DFT results

orthorhombic MoW2TaP4 [Pmm2] by DFT-PBE -> DOS within ~0.2 eV of EF 0.402 states/eV per atom
hexagonal HgSnSe2 [P-6m2], lattice fixed to that of PbHgSe2 by DFT (LDA) (remark: doubtful) -> DOS within ~0.2 eV of EF 0.075 states/eV per atom
tetragonal ordered Cu2Sb0.5As0.5 [P4mm], uniaxially strained by +2% along [100] by DFT-PBE -> DOS within ~0.2 eV of EF 0.315 states/eV per atom
orthorhombic Pb2Si [Imm2], uniaxially strained by +1.5% along [100] by DFT-PBE -> DOS within ~0.2 eV of EF 0.219 states/eV per atom, energy relative to the unstrained structure 0.544 meV atom⁻¹, applied uniaxial stress (σ > 0 for tension) 0.350 GPa
NiFe [R-3m] by DFT-PBEsol -> DOS within ~0.2 eV of EF 0.894 states/eV per atom, average Fermi velocity 3.536 10⁵ m/s, spin polarization near the Fermi level -48.29 %, max. atomic spin moment ms 2.433 μ_B [experimental value: Fe0.5Ni0.5 (alloy, Fm-3m): ordered moment = 2.6 μB (for Fe, neutron diffraction and magnetometry)]
PbSiGe2 [P3m1] by DFT-PBEsol -> DOS within ~0.2 eV of EF 0.190 states/eV per atom
W [Im-3m] by revPBE -> DOS within ~0.2 eV of EF 0.443 states/eV per atom, average Fermi velocity 8.237 10⁵ m/s
hexagonal zirconium nitride [P63/mmc], uniaxially strained by +1.5% along [11-20] by DFT-PBEsol -> DOS within ~0.2 eV of EF 0.254 states/eV per atom
2H-silver nickelate [P63/mmc], lattice fixed to that of AuNiO2 by DFT-PBEsol -> DOS within ~0.2 eV of EF 0.591 states/eV per atom, spin polarization near the Fermi level 56.30 %, max. atomic spin moment ms 0.539 μ_B [experimental value: unstrained AgNiO2 (2H hexagonal, charge-ordered sqrt3 x sqrt3 cell, P6322): ordered moment = 1.522 μB (for Ni, 4 K, neutron powder diffraction)]
hexagonal close-packed tantalum by PBEsol+SOC -> DOS within ~0.2 eV of EF 1.347 states/eV per atom, average Fermi velocity 4.490 10⁵ m/s
orthorhombic NiCoSrBaO5 [Pmmm], -1.5% equibiaxial strain in (100) by DFT-PBE -> DOS within ~0.2 eV of EF 0.765 states/eV per atom, spin polarization near the Fermi level -84.03 %, max. atomic spin moment ms 2.336 μ_B, energy relative to the unstrained structure 3.652 meV atom⁻¹, half-trace of the in-plane stress tensor (compression negative) -3.041 GPa
trigonal In2AuCu2 [P3m1] by rev-vdW-DF2 -> DOS within ~0.2 eV of EF 0.254 states/eV per atom